[DFT-PBEsol] AgAuO2Pb (space group C2/c): minimum optical phonon frequency ω_min at the Γ point (imaginary modes negative) = 26.71 cm⁻¹
[DFT-PBEsol] OSc2Zn (space group R-3m): minimum optical phonon frequency ω_min at the Γ point (imaginary modes negative) = 132.9 cm⁻¹
[DFT-PBEsol] rutile GeO2 (space group P4_2/mnm), +1% uniaxial strain along [100]: minimum optical phonon frequency ω_min at the Γ point (imaginary modes negative) = 154.0 cm⁻¹, average electronic part of the relative permittivity = 4.415, static refractive index n(0) averaged over directions = 2.101; vs measured: unstrained GeO2 (P42/mnm): electronic permittivity = 4.4 (along c); unstrained GeO2 (crystalline, 6-coordinated Ge, P42/mnm): refractive index = 2.016 (at 589 nm, mean over crystal directions if anisotropic)
[MACE-MPA-0 (machine-learned potential)] Ca2LiGe3Al4 (space group P-4m2): minimum optical phonon frequency ω_min at the Γ point (imaginary modes negative) = 38.07 cm⁻¹